{"compound": "AgCoO2", "space_group": "R-3m", "method": "PBE+U", "lowest optical phonon frequency at Γ (imaginary shown as negative) [cm^-1]": -53.05}
{"compound": "Y2Sc2AlInP6", "space_group": "P2/m", "method": "r2SCAN", "V/N [A^3/atom]": 20}
{"compound": "MgGeO3", "space_group": "C2/m", "system": "+0.75% uniaxial strain parallel to [100]", "lab value": "unstrained MgGeO3 (C2/c): volume 10.88 Å³/atom (293 K, diffraction)", "method": "PET-MAD-S 1.6 (machine-learned potential)", "V/N [A^3/atom]": 11}
{"compound": "MnPdNi2", "space_group": "R3m", "method": "PBEsol", "remark": "not the ground state", "V/N [A^3/atom]": 12}
{"compound": "Mo2ReS6", "space_group": "P3m1", "system": "-3% isotropic strain within the (0001) plane", "method": "PBE+D3(BJ)", "a-axis length [Å]": 3.064, "c [Å]": 18.34, "ρ [g cm⁻³]": 6.353, "average nearest-neighbor distance ⟨dNN⟩ [Å]": 2.389, "shortest center-to-vertex distance in the Re coordination polyhedron [Å]": 2.399, "maximum distance from Re to its first-shell neighbors [Å]": 2.412}
{"compound": "K4CrPtF12", "space_group": "R-3m", "system": "+1.5% isotropic strain within the (0001) plane", "method": "PBE", "V/N [A^3/atom]": 17}
{"compound": "Ag3Ni", "space_group": "Pm-3m", "method": "PBE", "remark": "doubtful", "electronic density of states near the Fermi level (within about 0.2 eV) [states/eV per atom]": 0.523}
{"compound": "GaN", "system": "+0.75% isotropic strain within the (0001) plane", "lab value": "unstrained GaN (wurtzite, P63mc): static permittivity 9", "method": "PBEsol", "total (electronic + ionic) dielectric constant": 11}